Computed values

PBE predicts that Al2GaInO6 (space group R3, no. 146) (biaxially strained by -2.4% in the (0001) plane) has an electron effective mass of 0.33 m_0. MACE-MPA-0 (machine-learned potential) predicts that AuO2P (space group R-3m, no. 166) has an incompressibility of 95 GPa. r2SCAN predicts that RuCoSi4 (space group R-3m) (at 6 GPa) has a V/N of 13 Å³/atom. PBEsol gives B4Fe7Mn (space group Cmm2, no. 35) (biaxially strained by -1.2% in the (001) plane) an a-axis lattice constant of 4.084 Å, a b of 6.998 Å, a lattice parameter c of 7.095 Å, a calculated density of 8.011 g/cc, an average nearest-neighbor distance ⟨dNN⟩ of 2.097 Å and a minimum distance from Mn to its nearest neighbors of 2.122 Å. PBE gives beta-MnO2 (space group P42/mnm, no. 136) (+2.25% strain applied along the [110] axis) an electronic DOS in a window of about ±0.2 eV centered on the Fermi energy of 0.220 states/eV per atom and a maximum site-projected spin moment of 2.475 Bohr magnetons. As measured, unstrained MnO2 (rutile, P42/mnm) has an ordered moment of 2.34 μB (for Mn, neutron scattering). vdW-DF-cx gives Hf3Se8Sn (space group C2/m, no. 12) an enthalpy of formation of -1.0 eV per atom. PBE gives Cu2TaNbS6 (space group Pmc21) a V/N of 20 Å³/atom. SevenNet-l3i5 (machine-learned potential) predicts that AsPSiZn (space group R3m, no. 160) (-3% biaxial strain in (0001), no Poisson relaxation) has a strain energy of 16.07 meV atom⁻¹ and a mean in-plane stress (negative in compression) of -4.307 GPa. PBEsol gives rock-salt PSc (space group Fm-3m, no. 225) (remark: without LO-TO splitting) a highest phonon wavenumber at q = 0 (without LO–TO splitting) of 323 cm^-1. PBEsol gives AlInN6Sc4 (space group Pm, no. 6) a V/N of 11 Å³/atom. MACE-MPA-0 (machine-learned potential) predicts that C3Nb3TaV2 (space group Cm, no. 8) (remark: without LO-TO splitting) has a highest phonon wavenumber at q = 0 (without LO–TO splitting) of 607 cm^-1. LAK predicts that AlN2Sc (space group Cm, no. 8) has an electron effective mass of 1.08 m_0. PBEsol predicts that N8Si3Zr3 (space group C2, no. 5) has a V/N of 12 Å³/atom. PBE predicts that Hf3N4Zr (space group Cmmm, no. 65) (lattice fixed to that of ZrTi3N4) has an average nearest-neighbor distance ⟨dNN⟩ of 2.161 Å and an average distance from the Hf site to its 6 nearest neighbors of 2.166 Å. PBEsol gives Ge2Si3 (space group C2/m, no. 12) a V/N of 21 Å³/atom. revPBE gives Al2CoCu (space group P4/mmm, no. 123) a lowest optical-branch frequency at the BZ center (negative for an imaginary mode) of 150.2 cm^-1. WC gives AgCs2F6Y (space group Fm-3m, no. 225) (biaxially strained by +4.5% in the (110) plane) an electron effective mass of 0.52 m_0. GLLB-SC predicts that Ge4STe3 (space group Pm) (+4.5% biaxial strain in the (010) plane) (remark: doubtful: the cells may differ in a second way, such as a distortion that only some of them made, so their differences needn't come from the stated change) has a theoretical direct band gap of 0.709 eV. PBE predicts that AlGa2N4Sc (space group P4mm, no. 99) has an a-axis lattice constant of 3.067 Å, a lattice parameter c of 8.500 Å, a calculated density of 5.555 g/cc and an average nearest-neighbor distance ⟨dNN⟩ of 2.061 Å. LDA gives ReSe4Ti (space group P-6m2, no. 187) (remark: doubtful: it includes the strain energy of another functional's geometry) an enthalpy of formation of -0.6 eV per atom. PET-OMAD-S (machine-learned potential) gives As2CaCd2 (space group P-3m1, no. 164) a V/N of 23 Å³/atom. When it is measured, the volume is 23.99 Å³/atom (diffraction). PET-MAD-S 1.6 (machine-learned potential) predicts that BaCPd2Se (space group P4mm, no. 99) has a lowest optical-branch frequency at the BZ center (negative for an imaginary mode) of 32.98 cm^-1. PBEsol predicts that MgB2Si2 (space group Pnnm) has an enthalpy of formation of 0.2 eV per atom. PBE+D3(BJ) predicts that Mo3S6Se2Ta (space group Pm, no. 6) (+2% biaxial strain in (001), no Poisson relaxation) has a strain energy of 11.31 meV atom⁻¹ and a mean in-plane stress (negative in compression) of 4.746 GPa.